Calculated properties

NiWO4 (nickel(II) tungstate) (P21/c)
functional: DFT-HSE06
theoretical minimum direct band gap: 1.77 eV
experiment: NiWO4 (P2/c): smallest direct gap = 3.0 eV (nanostructure, UV-Vis-NIR absorbance)

HfZrO4 (P21/c)
functional: PBE0
theoretical minimum direct band gap: 6.19 eV
crystallographic density D_x: 7.29 g/cm³
E_hull (compound itself excluded from the hull): 43 meV atom⁻¹

Li5AsSe4Br2 (Amm2)
functional: DFT-HSE06
theoretical minimum direct band gap: 2.24 eV

Y2GeO5 (yttrium oxyorthogermanate) (C2/c)
functional: DFT-HSE06
theoretical minimum direct band gap: 5.87 eV
theoretical energy gap including spin-orbit interaction: 5.86 eV